HSE06 predicts that wurtzite ZnTe in P6_3mc (pressure: 0.5 GPa) has a calculated band gap of 2.31 eV. In experiments on ZnTe (P63mc), the band gap is 2.3 eV (nanostructure, micro-photoluminescence of single nanowires at room temperature).

PBEsol gives LaPdSi in I4_1md (+2.25% uniaxial strain parallel to [110]) a calculated band gap of 0.00 eV.

LC-ωPBE+SOC predicts that CsSrInCl6 in P312 has a calculated band gap of 10.79 eV.

revPBE0 predicts that Cd2Hg2ZnSe5 in Cm (on the lattice of Cd2Hg2ZnS5) has a calculated band gap of 1.80 eV.

TASK predicts that w-BN in P6_3mc (-2.4% uniaxial strain parallel to [11-20]) has a calculated band gap of 6.05 eV. Measurements on unstrained BN (hexagonal, P63/mmc) find a band gap of 5.96 eV.

DD-r2SCANH gives CaInAlTe4 in P4/nbm a calculated band gap of 1.43 eV.

r2SCAN+rVV10+SOC gives Na3In2GaO6 in P-31m (under uniaxial strain of +2% in the [0001] direction, other dimensions fixed) a calculated band gap of 2.75 eV.

HSE06 predicts that ilmenite-type ZnSiO3 in R-3 (under uniaxial strain of -2.25% in the [1-100] direction, other dimensions fixed) has a calculated band gap of 6.16 eV.

HISS predicts that zinc blende MnN in F-43m has a calculated band gap of 0.00 eV.

r2SCAN gives Zr2Ta2SiGe in Imma a calculated band gap of 0.00 eV.

HISS+SOC gives MgCu2Zn in P4/mmm a calculated band gap of 0.00 eV.

rev-vdW-DF2 predicts that Hf3NbAl2 in C2/m has a calculated band gap of 0.00 eV.

PBEsol predicts that Rh6CuNiAl4 in I4/mmm (-1.5% biaxial strain in the (100) plane) has a calculated band gap of 0.00 eV.

mTASK predicts that B2Al4P5As in P3m1 has a calculated band gap of 1.57 eV.

HSE06 gives InNbO4 in Pnc2 (biaxially strained by -2.4% in the (001) plane) a calculated band gap of 5.02 eV.

HSE06 predicts that CdGeI4 in P2/m has a calculated band gap of 2.37 eV.

r2SCANh gives Sr6Ca2N4Se in R3m (under biaxial strain of +1.6% in the (0001) plane, other dimensions fixed) a calculated band gap of 0.91 eV.

PBEsol+DMFT predicts that TiS3 in P2_1/m has a calculated band gap of 0.40 eV. In experiments on TiS3 (P21/m), the band gap is 1.07 eV (optical absorption).

r2SCAN+D3(BJ) gives Sb3PS2Se4 in Cm (remark: doubtful: it relaxed to a cell whose proportions differ from the given one's by over 8%) a calculated band gap of 1.03 eV.

r2SCAN+rVV10 gives TaTe2 in P6_3/mmc (lattice fixed to that of VTe2) a calculated band gap of 0.00 eV. Experimentally, unstrained TaTe2 (C2/m) has a band gap of 0 eV (metallic, no gap).

HSE06 gives GaAl3N3As in P3m1 a calculated band gap of 0.00 eV.

r2SCAN gives rock salt InTe (-3% uniaxial strain parallel to [111]) a calculated band gap of 0.00 eV. Experimentally, unstrained InTe (I4/mcm) has a band gap of 0.22 eV (polycrystal, optical absorption).

LDA predicts that SnSe in P6_3mc (lattice fixed to that of GeSe) has a calculated band gap of 0.00 eV. In the lab, unstrained SnSe (orthorhombic Pnma layered) shows a band gap of 0.83 eV (295 K, near-infrared absorption spectroscopy).

DD-RSH-CAM predicts that Ag2CdGeS4 in I-4 (biaxially strained by +2.25% in the (001) plane) has a calculated band gap of 2.44 eV. As measured, unstrained Ag2CdGeS4 (Pna21) has a band gap of 2.32 eV (UV/vis/NIR diffuse reflectance).